Computed values

BaCoP in No. 194 | the learned potential PET-OMATPES, at its own relaxed structure and not DFT's | V0 (MLIP-relaxed structure): 23.45 Å³/atom | MLIP formation energy (MLIP-relaxed structures): -0.710 eV/atom | ΔE_MLIP vs. competing phases (all phases MLIP-relaxed): 202 meV per atom
Na3AlZrBr10 in R3m | DFT (r2SCAN) | volume per atom: 35.2 Å³/atom
TaNb4OsSi2 in I4/mcm | DFT (PBE) | ρ: 9.94 g/cm^3 | cohesive energy: 7.09 eV/atom | electronic density of states at the Fermi level N(EF): 0.78 per eV per atom
2H-TaSe2 in P63/mmc | optB86b-vdW | ρ: 8.60 g/cm^3 | electronic density of states at the Fermi level N(EF): 0.86 per eV per atom [measured: density 8.669 g/cm³ (2H)]
PBr3Cl6 in No. 1 | r2SCAN+D4 | heat of formation: -0.49 eV/atom
SrAu2Al2 in No. 129 | DFT (PBE) | heat of formation: -0.65 eV/atom
Lu2Ag2CdS5 in No. 12 | DFT (r2SCAN) | shear modulus: 30 GPa | elastic modulus: 78 GPa
Li6PdBr8 in No. 225 | r2SCAN+rVV10 | volume per atom: 21.4 Å³/atom
Sr2FeTiO6 in No. 123 | DFT (r2SCAN) | heat of formation: -2.86 eV/atom
MnAu3 in No. 59 | DFT (r2SCAN) | ρ: 15.81 g/cm^3 | formation energy with respect to competing phases: 10 meV per atom | cohesive energy: 3.60 eV/atom | electronic density of states at the Fermi level N(EF): 0.36 per eV per atom
Cs2SnGeBr6 in Cm | hybrid DFT (HSE06) | computed Eg (direct): 0.90 eV [measured: Cs2SnGeBr6 (alloy, Pm-3m): band gap 1.9 eV (diffuse reflectance)]
CsMnF4 in No. 148 | DFT (PBE) | ρ: 3.52 g/cm^3 | formation energy with respect to competing phases: 44 meV per atom | cohesive energy: 4.15 eV/atom